As measured, HInO2 (Pmn21) has a volume of 9.80 Å³/atom (diffraction). Within PET-OMat-S (machine-learned potential), HInO2 [Pmn21] is found to have a volume of 10.4 Å³/atom. Within r²SCAN, Mo₂CSi [Pmm2, no. 25] is found to have a volume of 12.8 Å³/atom. When PdBa2O3 (Immm) is measured, the volume is 17.39 Å³/atom (diffraction). Within PBEsol, PdBa₂O₃ [Immm, no. 71] is found to have a volume of 17.0 Å³/atom. Within PBEsol, K₂CsSb [Fm3̄m, no. 225] (at 4.5 GPa) is found to have a volume of 32.0 Å³/atom.